DFT results

Formula & Symmetry & System & experimental value & Method & Theoretical E$_g$ [eV] \\
\hline
Ag$_3$AuIn$_4$N$_4$I$_4$ & C2 & +2.4% uniaxial strain along [010], other dimensions held & - & GGA-PBEsol & 0.0 \\
Au4Ag5Sn3 & P3m1 & on the lattice of Ni4Ag5Sn3 & - & GGA-PBE & 0.0 \\
ZnSnO$_2$ & Imma & at 4 GPa & - & HSE06@PBE & 1.8 \\
LiAg$_2$H$_6$ & P321 & +3% biaxial strain in the (10-10) plane & - & WC & 0.0 \\
ordered Mg$_{0.5}$Zn$_{0.5}$O & P4/mmm & -0.8% uniaxial strain along [110] & Mg0.5Zn0.5O (alloy, P63mc): band gap = 4.5 eV (film) & GW (G0W0@PBE) & 2.9 \\
Li$_2$Cu$_2$WS$_4$ & I$\bar{4}$2m & - & - & HSE06 hybrid DFT & 0.0 \\
rhombohedral BaTiO3 & R3m & - & BaTiO3 (P4mm): band gap = 3.3 eV (n-type) & GGA-PBEsol & 2.3 \\
ordered Sb$_2$Se$_{1.5}$Te$_{1.5}$ & Pmn2$_1$ & +1% biaxial strain in the (010) plane & unstrained Sb2Se1.5Te1.5 (alloy): optical gap = 0.09 eV (optical properties) & HSE06@PBE & 0.6 \\
ZnGeN$_2$ & R3m & +0.8% biaxial strain in the (0001) plane & unstrained ZnGeN2 (Pna21): band gap = 3.2 eV & mBJ & 0.2 \\
ZrCl4 & P2/c & - & - & HSE06@PBE & 5.2 \\
ordered Ge$_{0.4}$Si$_{0.6}$ & Cm & -3% biaxial strain in the (010) plane & - & DFT-LDA & 0.0 \\
GeSi$_2$N$_4$ & Pm & +1% uniaxial strain along [100] & - & HSE06@PBE & 5.0 \\